According to DFT (r2SCAN), Y8Ir3Pd21 (space group Fm-3m) has a net moment of 0.0 μB per atom.

At the DFT (r2SCAN) level, W3Ni4Pd5 (space group Pmmm) shows a net moment of 0.0 μB per atom.

At the r²SCAN+rVV10 level, alpha-CdSO4 (space group Pmn21) shows a volume of 12 Å³ per atom. When it is measured, the volume is 12.12 Å³/atom (diffraction).

According to DFT (r2SCAN), a (010)-oriented surface of Ag7RhP8N16 (space group P2) (remark: may be polar) has a surface energy of 1.7 J/m².

According to DFT (r2SCAN), ZnGaPS (space group Pmn21) has a volume of 20 Å³ per atom.

According to DFT (r2SCAN), the (111) surface of CuGeB6 (space group Cmce) (remark: perhaps lowered by a distortion) has a surface energy of 1.9 J/m².

According to hybrid DFT (HSE06), CsHfReN4 (space group R-3m) has a calculated band gap of 2.9 eV.

At the DFT (r2SCAN) level, Zr7C6 (space group R-3m) shows a volume of 14 Å³ per atom.

At the r²SCAN+rVV10 level, the (001) surface of Pb2BiTe4 (space group C2/m) shows a surface energy of 0.2 J/m².

According to r²SCAN+rVV10, BaSb2As (space group C2) has a net moment of 0.0 μB per atom.

At the r²SCAN+rVV10 level, TlInSb2 (space group I-42d) shows a shear modulus of 20 GPa and a Young's modulus of 51 GPa.

According to DFT (r2SCAN), NbMoO4 (space group P2/c) has a density of 6.02 g/cm³ and a cohesive energy of 6.35 eV/atom.